| Formula | Space group | Case | Theory | Result | observed |
|---|---|---|---|---|---|
| corundum-type indium sulfide | - | +0.5% isotropic strain within the (101̄0) plane | AM05 | calculated lowest direct bandgap 0.557 eV | unstrained In2S3 (β, I41/amd): smallest direct gap 2.03 eV (300 K, optical) |
| CdZn₃Se₃Te | Pmm2 | - | HSE06 | calculated lowest direct bandgap 1.736 eV | - |
| BSe (boron monoselenide) | R3̄m | - | r2SCAN+rVV10 | calculated lowest direct bandgap 3.257 eV | - |
| BeHg2Zn2Te5 | R3m | - | PBE0-1/3 | calculated lowest direct bandgap 2.319 eV | - |
| Cs₂ThBr₅I | I4mm | uniaxial [100] strain of -1.6% | HSE06 | calculated lowest direct bandgap 4.855 eV; strain energy 0.386 meV/atom; uniaxial stress σ (positive in tension) -0.189 GPa | - |
| HfPbGe₂O₈ | Pmmm | - | HSE06 | calculated lowest direct bandgap 2.142 eV | - |
| RbSiH₂ | C2 | under biaxial strain of +2% in the (100) plane, other dimensions fixed | HSE06 | calculated lowest direct bandgap 2.978 eV | - |
| RbBeSb | P6̄m2 | at the lattice parameters of KBeSb | PBEsol | calculated lowest direct bandgap 1.321 eV | - |
| Cu2SiS3 | Cmc21 | -3% biaxial strain in the (001) plane, other dimensions held | PBE0-1/3 | calculated lowest direct bandgap 4.014 eV; strain energy 19.82 meV/atom; avg. in-plane stress (+ = tension) -6.344 GPa | unstrained Cu2SiS3 (Cc): band gap 2.56 eV (powder) |
| BaAg2P4 | Fddd | - | HSE06 | calculated lowest direct bandgap 0.967 eV | - |
| Ag₂HgSnSTe₃ | Cm | - | HSE06 | calculated lowest direct bandgap 0.429 eV | - |
| GaBNP | Pmc2₁ | uniaxial [100] strain of -3.6% | HSE06 | calculated lowest direct bandgap 1.349 eV | - |
| Mg₄SSe₃ | Pm3̄m | at 12 GPa | GLLB-SC | calculated lowest direct bandgap 4.231 eV | - |
| K5AuO2Se | P4/mmm | - | PBEsol | calculated lowest direct bandgap 1.613 eV | - |
| K₂ThPbSeS₃ | Pm | - | LAK | calculated lowest direct bandgap 2.649 eV | - |
| Cd₄SSeTe₂ | R3m | +1% isotropic strain within the (0001) plane | HSE06 | calculated lowest direct bandgap 0.955 eV; strain energy 1.525 meV/atom; avg. in-plane stress (+ = tension) 0.779 GPa | - |
| Mg₃SnTe₄ | R3̄m | - | HSEsol | calculated lowest direct bandgap 1.559 eV | - |
| Mg₂SSe | P3m1 | - | HSE06 | calculated lowest direct bandgap 3.889 eV | - |
| Rb₃AuSeS | R3c | - | TPSSh | calculated lowest direct bandgap 3.081 eV | - |
| LiThNSe | R3̄m | shear strain of +6.75% between the [112̄0] and [11̄00] directions | HSE06 | calculated lowest direct bandgap 2.878 eV; strain energy 12.19 meV/atom; tangential stress 3.045 GPa | - |
| YTaN2O | Fmm2 | on the lattice of LaTaN2O | HSE06 | calculated lowest direct bandgap 2.933 eV | unstrained YTaN2O (alloy, Pnma): band gap 2.1 eV (diffuse reflectance) |
| In₂TiO₅ (indium titanate) | Cmcm | - | HSE06 | calculated lowest direct bandgap 4.481 eV | - |
| LiNbO₂ (lithium niobite) | R3m | - | LDA (VWN) | calculated lowest direct bandgap 1.658 eV | - |
| Te2Se | P63mc | - | HISS | calculated lowest direct bandgap 0.949 eV | - |